Calculated properties

orthorhombic CsTlInH in Imm2, #44
functional: hybrid DFT (HSE06)
theoretical band gap: 0.00 eV

HfVI6 in P-31m
functional: hybrid DFT (HSE06)
theoretical band gap: 2.52 eV

trigonal PbUTaS$_{6}$ in P-31c, #163
functional: hybrid DFT (HSE06)
theoretical band gap: 0.96 eV

hexagonal Eu$_{5}$Zr$_{3}$S$_{12}$ in P-62m, #189
functional: hybrid DFT (HSE06)
theoretical band gap: 0.00 eV

rhombohedral CrSeS in R3m, #160
functional: hybrid DFT (HSE06)
theoretical band gap: 0.00 eV

tetragonal Mn$_{2}$Pd$_{9}$As in P4/mmm, #123
functional: DFT (r2SCAN)
theoretical band gap: 0.00 eV

monoclinic Ag$_{4}$S$_{2}$F$_{3}$ in C2/c, #15
functional: hybrid DFT (HSE06)
theoretical band gap: 0.00 eV

Ru2CuLiO6 in Cm
functional: hybrid DFT (HSE06)
theoretical band gap: 0.00 eV

monoclinic InNbO$_{4}$ in P2/c, #13
functional: hybrid DFT (HSE06)
theoretical band gap: 4.81 eV

tetragonal Sr$_{2}$LaZn in P4mm, #99
functional: DFT (r2SCAN)
theoretical band gap: 0.00 eV

rhombohedral BaSiF$_{6}$ in R-3m, #166
functional: DFT (r2SCAN)
theoretical band gap: 8.44 eV

Cs2PaTeI5 in I4mm
functional: hybrid DFT (HSE06)
theoretical band gap: 2.03 eV

tetragonal Ti$_{4}$MnFe in P4/mmm, #123
functional: DFT (r2SCAN)
theoretical band gap: 0.00 eV

monoclinic Sr$_{2}$NiPtO$_{6}$ in Cm, #8
functional: r2SCAN+U
theoretical band gap: 0.00 eV

trigonal Mn$_{3}$Nb$_{6}$O$_{11}$ in P-3m1, #164
functional: hybrid DFT (HSE06)
theoretical band gap: 1.31 eV

tetragonal Fr$_{2}$MnF$_{4}$ in I4/mmm, #139
functional: hybrid DFT (HSE06)
theoretical band gap: 4.55 eV

rhombohedral NaIn$_{2}$PuBr$_{6}$ in R3, #146
functional: r2SCAN+rVV10
theoretical band gap: 1.06 eV

monoclinic CH$_{2}$HgN$_{5}$ in P2$_{1}$/c, #14
functional: hybrid DFT (HSE06)
theoretical band gap: 4.46 eV

Au2BiAs in R-3m
functional: hybrid DFT (HSE06)
theoretical band gap: 0.00 eV

hexagonal Zr$_{3}$Ru$_{3}$Ge$_{2}$Si in P-62m, #189
functional: hybrid DFT (HSE06)
theoretical band gap: 0.00 eV

triclinic BaCoRuO$_{5}$ in P-1, #2
functional: hybrid DFT (HSE06)
theoretical band gap: 1.68 eV

tetragonal LaIr$_{2}$Ge$_{2}$ in P4/nmm, #129
functional: DFT (r2SCAN)
theoretical band gap: 0.00 eV
measured: band gap 0 eV (a metal, no gap)

RhPdAuSn in Pmmm
functional: hybrid DFT (HSE06)
theoretical band gap: 0.00 eV

monoclinic Bi$_{2}$CdS$_{4}$ in C2/m, #12
functional: hybrid DFT (HSE06)
theoretical band gap: 1.98 eV